DFT results

Within r²SCANh, chernovite-(Y) (yttrium arsenate) is found to have a calculated VBM–CBM gap of 5.94 eV.
Experimentally, MnPS3 (C2/m) has an optical gap of 2.94 eV (with localised transitions between d levels at lower energies, at 5 K). MnPS3 [C2/m] (on the r2SCAN+rVV10 structure) was studied in G0W0 from HSE06, where its calculated VBM–CBM gap equals 3.69 eV.
As measured, Be2SiO4 (R-3) has a band gap of 8.5 eV (single crystal, 300 K, estimate from VUV reflection and luminescence excitation spectra). Within SCAN, phenacite (beryllium silicate) is found to have a calculated VBM–CBM gap of 6.68 eV.
In experiments on Rh2O3 (R-3c), the band gap is 1.4 eV (I). corundum-type rhodium(III) oxide (geometry: r2SCAN) was studied in G0W0 from PBE, where its calculated VBM–CBM gap equals 1.28 eV.